First-principles data

In the lab, LaVO4 (P21/c) shows a volume of 13.90 Å³/atom (293 K, diffraction). With vdW-DF-cx, we obtain for zircon-type LaVO₄ a cell volume per atom of 15.2 Å3/atom. With r²SCAN, we obtain for WVTe₄ (Amm2, No. 38) a largest atomic spin magnetic moment of 1.255 μ_B. With HSE06+D3(BJ), we obtain for BiSbAs₂ (R3m, No. 160) (under uniaxial strain of +1% in the [11̄00] direction, other dimensions fixed) a calculated bandgap of 0.00 eV. Calculations on ZrNi₃B (Pm3̄m, No. 221) with GGA-PBEsol yield a formation enthalpy of -0.35 eV per atom. Calculations on Ge₅SSeTe₃ (Cm, No. 8) (ε_biax = -2% in the (001) plane) with r²SCAN yield a cell volume per atom of 25.4 Å3/atom. With GW (G0W0 from r2SCAN), we obtain for elpasolite Cs₂NaYF₆ (Fm3̄m, No. 225) a calculated minimum direct band gap of 10.58 eV. Calculations on CuInCl₄ (I4̄, No. 82) with vdW-DF3-opt2 (remark: doubtful) yield a hole effective mass (harmonic mean over directions) of 5.005 m0. Experiment gives unstrained MnO (Fm-3m) a band gap of 4.13 eV (powder, UV-vis spectroscopy). With PBEsol+DMFT, we obtain for MnO (Cmc2₁, No. 36) (ε_biax = -2% in the (001) plane) a calculated bandgap of 2.13 eV. With SG4, we obtain for Y₃RuAl₃Si₂ (P6̄2m, No. 189) a cell volume per atom of 18.9 Å3/atom. With GGA-PBEsol, we obtain for CsNaOsO4 (I-4) (remark: doubtful) a one-third of the trace of the high-frequency dielectric tensor of 2.627 and a mean long-wavelength refractive index of 1.621. With MACE-MPA-0 (machine-learned potential), we obtain for Ag₂ZnSiS₃Se (Cm, No. 8) (in the unit cell of Ag₂CdSiS₃Se) a lowest optical phonon frequency at Γ (imaginary shown as negative) of 44.34 1/cm. With r²SCAN, we obtain for Ti₃MnAu₈ (Immm, No. 71) a magnetic moment per atom of 0.47 μB per atom. Experimentally, AlN (F-43m) has a smallest direct gap of 5.93 eV (film, spectroscopic ellipsometry). Calculations on AlN (F4̄3m, No. 216) (under biaxial strain of +2% in the (001) plane, other dimensions fixed) with SCAN yield a calculated minimum direct band gap of 4.481 eV. Calculations on Y₆Al₂C (Fm3̄m, No. 225) with HSE (remark: doubtful: the average over energy may be far from the value at the Fermi level itself, and can even change the other way) yield a density of electronic states g(E) within roughly 0.2 eV on either side of the Fermi level of 0.577 states/eV per atom. With r²SCAN, we obtain for Ga₃AlAs₂Sb₂ (P3m1, No. 156) (ε_biax = -3% in the (112̄0) plane) a lowest optical phonon frequency at Γ (imaginary shown as negative) of 34.52 1/cm. Calculations on Na₂TaBiO₆ (R3, No. 146) with SevenNet-l3i5+D3(BJ) (machine-learned potential) yield a cell volume per atom of 12.6 Å3/atom. As measured, GaP (F-43m) at ambient pressure has an electronic permittivity of 9.11 and a refractive index of 3.32. Calculations on wurtzite GaP (P6₃mc, No. 186) (at a pressure of 2 GPa) with r²SCAN yield a lowest optical phonon frequency at Γ (imaginary shown as negative) of 79.85 1/cm, a one-third of the trace of the high-frequency dielectric tensor of 9.107 and a mean long-wavelength refractive index of 3.018. Calculations on ordered Bi₂Te₁.₅S₁.₅ (Pmn2₁, No. 31) with rVV10 yield a cell volume per atom of 32.5 Å3/atom. Calculations on Sr2CaNi3Si6 (C2/m) with MACE-MPA-0 (machine-learned potential) yield a compression modulus of 84 GPa. With v2-sregTM, we obtain for Si₄CGe₃ (Amm2, No. 38) (at a pressure of 3 GPa) a density of electronic states g(E) within roughly 0.2 eV on either side of the Fermi level of 0.066 states/eV per atom. In the lab, Mg2Si (Fm-3m) shows a smallest direct gap of 2.27 eV (antifluorite, E0 transition at k = 0, tentative assignment, electroreflectance). Calculations on Mg₂Si (Fm3̄m, No. 225) with sX-LDA yield a calculated minimum direct band gap of 2.008 eV. With CHGNet 0.3.0 (machine-learned potential), we obtain for Na₂Fe₂OTe₂ (I4/mmm, No. 139) an elastic stiffness coefficient c44 of 5.97 GPa, a ν (Hill average) of 0.367, an isotropic aggregate VP of 3.454 km s⁻¹, a vt (polycrystal) of 1.583 km s⁻¹ and an elastic-constant Debye temperature TD of 193.3 K. Calculations on AgCuSb (F4̄3m, No. 216) with BEEF-vdW yield a density of electronic states g(E) within roughly 0.2 eV on either side of the Fermi level of 0.365 states/eV per atom, a Fermi velocity averaged over the Fermi surface of 9.323 10⁵ m/s, an isotropic shear modulus μ (Hill approximation) of 19.12 GPa, a Young's modulus E in the Hill approximation of 52.48 GPa, an elastic stiffness coefficient c11 of 89.73 GPa and an elastic stiffness coefficient c12 of 57.89 GPa. Calculations on ordered AgGe₀.₅Sn₀.₅ (P4/mmm, No. 123) with HSE yield a density of electronic states g(E) within roughly 0.2 eV on either side of the Fermi level of 0.302 states/eV per atom.